With EAM (force field), we obtain for D022 TaAl3 (space group I4/mmm) (-1% biaxial strain in the (001) plane) (remark: without LO-TO splitting) a highest phonon wavenumber at q = 0 (without LO–TO splitting) of 288 cm^-1.

With vdW-DF2, we obtain for Lu2PdAg (space group P4/mmm) (+1.5% uniaxial strain along [110]) (remark: without LO-TO splitting) a highest phonon wavenumber at q = 0 (without LO–TO splitting) of 111 cm^-1.

With PBEsol, we obtain for Al3As2N (space group I-4m2) a ΔEf of -0.5 eV per atom.

Calculations on AgCuHgSnTe4 (space group I-4) (P = 4 GPa) with HSE06 yield a volume per atom of 30 Å^3/atom.

With MACE-MPA-0 (machine-learned potential), we obtain for Al8HgPt3 (space group Pm-3m) a K0 of 102 GPa.

Calculations on MgSiAs2 (magnesium silicon arsenide) (space group Pna2_1) with r2SCAN yield a calculated energy band gap of 1.8 eV. In the lab, MgSiAs2 (I-42d) shows a band gap of 1.83 eV.

With PBEsol, we obtain for MgY2Co2 (space group Immm) (at 1.5 GPa) a volume per atom of 19 Å^3/atom.

With PBEsol, we obtain for CeSeH (space group P63/mmc) an electronic DOS in a window of about ±0.2 eV centered on the Fermi energy of 2.148 states/eV per atom, a spin polarization P close to the Fermi level of 93.06 % and a maximum spin magnetic moment on a single atom of 0.796 Bohr magnetons.

Calculations on D022 Pd3Ta with r2SCAN yield a lattice parameter along the a axis of 3.895 Å, a unit-cell parameter c of 8.004 Å, a density of 13.68 g/cm3, a mean nearest-neighbour distance of 2.754 Å, a shortest Ta nearest-neighbour distance of 2.754 Å and a longest center-to-vertex distance in the Ta coordination polyhedron of 2.792 Å. When Pd3Ta (I4/mmm) is measured, a = 3.89 Å (TiAl3 type (DO22)).

Calculations on CaSe5Zn4 (space group I-4m2) with HSE06 yield a calculated minimum vertical band gap of 2.446 eV.

With HSE06, we obtain for Zn3Se2Te (space group Imm2) a ΔEf of -0.8 eV per atom.

Calculations on MoCuNi2 (space group I4/mmm) (on the lattice of MoPtNi2) with LAK yield a magnetization M of 0.4 μ_B/atom.

With MACE-MPA-0 (machine-learned potential), we obtain for CuPt-type In0.5Al0.5P (+2% strain applied along the [0001] axis) a volume per atom of 24 Å^3/atom.

Calculations on CaPZn (space group C2/m) (+3% strain applied along the [010] axis) with evGW0@r²SCAN yield a calculated minimum vertical band gap of 1.425 eV.

Calculations on ordered Cs0.5K0.5Br (space group R-3m) with HSE12 (remark: without LO-TO splitting) yield a highest phonon wavenumber at q = 0 (without LO–TO splitting) of 112 cm^-1.

With HSE06, we obtain for NbIr5Al4 (space group P4/mmm) a volume per atom of 14 Å^3/atom.

Calculations on Ag2CoS4Sn (space group I-42m) with PET-OMat-S (machine-learned potential) (remark: not the ground state) yield a volume per atom of 23 Å^3/atom.

Calculations on Ag3Ge (space group Pm-3m) with HSE12s yield an electronic DOS in a window of about ±0.2 eV centered on the Fermi energy of 0.277 states/eV per atom and an average electron speed at the Fermi level of 12.51 10⁵ m/s.

Calculations on NiSi2Ti (space group P4/nmm) with WC yield an electronic DOS in a window of about ±0.2 eV centered on the Fermi energy of 0.731 states/eV per atom.

With PBEsol, we obtain for ordered PtI0.5Br1.5 (space group P1) a volume per atom of 29 Å^3/atom.

Calculations on AsBiK2Li4 (space group Pmm2) with r2SCAN yield an average electron effective mass of 0.20 m0.

Calculations on Al5N2P3 (space group Imm2) with HSE06 yield a calculated energy band gap of 0.8 eV.

Calculations on ordered CdSn0.5Ge0.5As2 (space group I-42m) with PBEsol yield a ΔEf of 0.0 eV per atom.

Calculations on As3BIn4Sb2 (space group R3m) with PBEsol yield a wavenumber of the lowest-lying optical phonon at the Brillouin zone centre (negative if imaginary) of 25.05 cm^-1.

With optPBE-vdW, we obtain for ZrTi (space group P-3m1) (4 + 4 superlattice) a calculated energy band gap of 0.0 eV.

Calculations on orthorhombic germanium monosulfide with r²SCANh yield a calculated energy band gap of 1.8 eV. In experiments on GeS (Pnma), the band gap is 1.74 eV (orthorhombic, 4.2 K).

With PBEsol, we obtain for La5NaS8 (space group I-4) a static relative permittivity of 20.

With vdW-DF3-opt2, we obtain for Y3PTe2 (space group P-3m1) an electronic DOS in a window of about ±0.2 eV centered on the Fermi energy of 0.458 states/eV per atom.

Calculations on ordered Cs0.75Rb0.25Br (space group Cmmm) (+3% strain along the [001] axis, no transverse cell relaxation) with r2SCAN yield a calculated energy band gap of 4.8 eV.

Calculations on CaMnO8S2 (space group C2/m) with HSE06 yield a density of 3.015 g/cm3, a mean nearest-neighbour distance of 1.594 Å, a lattice parameter along the a axis of 8.234 Å, a cell parameter along the b axis of 5.302 Å, a unit-cell parameter c of 7.247 Å and a lattice angle β of the conventional cell of 91.58 degrees.

Calculations on ordered Cd0.25Hg0.25Zn0.5Se (space group P-42m) with PET-OMat-S+D3(BJ) (machine-learned potential) yield a wavenumber of the lowest-lying optical phonon at the Brillouin zone centre (negative if imaginary) of 25.83 cm^-1, a lattice thermal conductivity (κxx + κyy + κzz)/3 at 300 K of 2.171 W/m-K, a phonon thermal conductivity κph in the plane normal to c at 300 K of 2.317 W/m-K, a phonon thermal conductivity along the c-axis at 300 K of 1.879 W/m-K and an average lattice thermal conductivity of the isotopically pure crystal at 300 K of 2.195 W/m-K.

With TM, we obtain for InTi2W (space group P4/mmm) (+1% strain applied along the [110] axis) a volume per atom of 17 Å^3/atom.